DFT results

Q: What does TPSS give for tetragonal ordered Ta₀.₅Nb₀.₅Ru₃ [P4/mmm, tetragonal] (under +3.6% shear between [001] and [110])?
A: The density of states within about 0.2 eV of the Fermi level is 1.148 states/eV per atom.

Task: estimate the DFT (r2SCAN) result for tetragonal FeCu [P4/mmm, tetragonal].
Answer: density of states within about 0.2 eV of the Fermi level 0.480 states/eV per atom, spin polarisation near the Fermi level -43.12 % and largest spin moment on one atom 2.771 μB
In experiments on Fe0.5Cu0.5 (alloy, Fm-3m), the ordered moment is 2.35 μB (for Fe, low-temperature saturation magnetization).